Simulation summary

HSE06 predicts that Mn4CsAsSe3 (Amm2) has a magnetic moment per atom of 0.00 μB/atom. In experiments on MnO2 (P42/mnm), the volume is 9.30 Å³/atom (diffraction). r2SCAN predicts that MnO2 (Pa-3) has a volume per atom of 8.5 Å³/atom. r2SCAN predicts that NiAs-type platinum monobismuthide has a bulk modulus B of 119 GPa. PBE gives Bi4Al2Sr3 (C2/c) a volume per atom of 35.5 Å³/atom. r2SCAN gives CaNpNi8B2 (P6/mmm) a volume per atom of 12.1 Å³/atom. r2SCAN+rVV10 gives AlPt2LiO6 (R3) a volume per atom of 9.9 Å³/atom. r2SCAN predicts that AlCu3Mn2 (P6_3/mmc) has a magnetic moment per atom of 0.00 μB/atom. r2SCAN+rVV10 predicts that NaLuSi2O8H4 (P1) has a magnetic moment per atom of 0.00 μB/atom. r2SCAN+rVV10 gives MnLiH2F6 (P-1) a signed distance to the hull of all other phases (positive above) of 24 meV atom⁻¹. r2SCAN+rVV10 gives RaBaPb (Pnma) a modulus of elasticity in shear of 12 GPa and a tensile modulus of 30 GPa. PBE gives Li2BaSi (Pmmn) a calculated band gap E_g of 0.00 eV. r2SCAN+rVV10 predicts that CrLiRbO4 (P6_3) has a formation energy per atom of -2.18 eV atom⁻¹.